LAK predicts that LaPd$_2$Si$_2$ (space group I4/mmm) has an average volume per atom of 19.0 Å³ per atom.
DFT-PBE gives Cs2YAgF6 (space group Fm-3m) (+4.5% biaxial strain in the (110) plane, other dimensions held) a softest optical mode frequency at q = 0 (negative if unstable) of 14.50 1/cm, an average high-frequency dielectric constant of 2.341 and a directionally averaged long-wavelength refractive index of 1.530.
PBE+D3(BJ) gives BiTaSe$_4$ (space group P$\bar{6}$m2) (under biaxial strain of +0.75% in the (0001) plane) an average volume per atom of 24.3 Å³ per atom.
SevenNet-l3i5 (machine-learned potential) predicts that LaMn3Si2 (space group P6/mmm) (remark: without LO-TO splitting) has a highest optical phonon frequency at Γ of 374 1/cm.
DFT-PBEsol predicts that VMoO$_5$ (space group I4mm) has an average volume per atom of 16.3 Å³ per atom. In the lab, VMoO5 (P4/n) shows a volume of 13.30 Å³/atom (diffraction).
GW (G₀W₀@PBEsol) predicts that tetragonal PbTiO3 (space group P4mm) (+3% uniaxial strain along [100], other dimensions held) has a theoretical E$_g$ of 3.87 eV.
hybrid DFT (HSE06) predicts that stannite-type Cu$_2$FeGeSe$_4$ (with the lattice vectors of Cu$_2$FeSnSe$_4$) has a largest single-site spin moment (m$_{max}$) of 3.547 Bohr magnetons.
PET-MAD-S 1.6 (machine-learned potential) predicts that Al2AsSb (space group P3m1) has an E$_f$ of -0.39 eV atom⁻¹.
DFT (r2SCAN) gives NbN (space group Fm$\bar{3}$m) a bulk modulus B of 324 GPa. When it is measured, the bulk modulus is 292 GPa (single crystal, from measured single-crystal elastic constants).
DFT-PBEsol predicts that ZnTe (space group F-43m) has an average volume per atom of 28.0 Å³ per atom. Experimentally, it has a volume of 28.22 Å³/atom (diffraction).
PET-OMat-S (machine-learned potential) gives hexagonal close-packed Li an average volume per atom of 20.1 Å³ per atom. Experiment gives Li (P63/mmc) a volume of 21.34 Å³/atom (78 K, diffraction).
PW91 predicts that RuNi (space group R$\bar{3}$m) (under biaxial strain of -0.8% in the (0001) plane) has an average volume per atom of 12.4 Å³ per atom.
DFT (r2SCAN) predicts that a two-dimensional crystal of ordered ZrS$_{1.5}$Se$_{0.5}$ (+1.6% in-plane biaxial strain) (remark: doubtful) has a m$_e$* of 2.53 m_e.
DFT (r2SCAN) predicts that Sn2GeSeTe2 (space group P-3m1) (remark: doubtful: the gap is so narrow that the bands may be crossed or inverted) has a theoretical E$_g$ (direct) of 0.106 eV.
PET-OMat-S (machine-learned potential) predicts that Li$_2$PbGeS$_4$ (space group P$\bar{4}$2$_1$m) has a relative energy vs. I$\bar{4}$2m ordering of 249.2 meV per atom.
DFT-PBE gives ZrO$_2$ (space group P4$_2$/nmc) (under biaxial strain of -2% in the (001) plane) a theoretical E$_g$ of 4.19 eV. Measurements on unstrained ZrO2 (tetragonal, P42/nmc) find a band gap of 5.8 eV.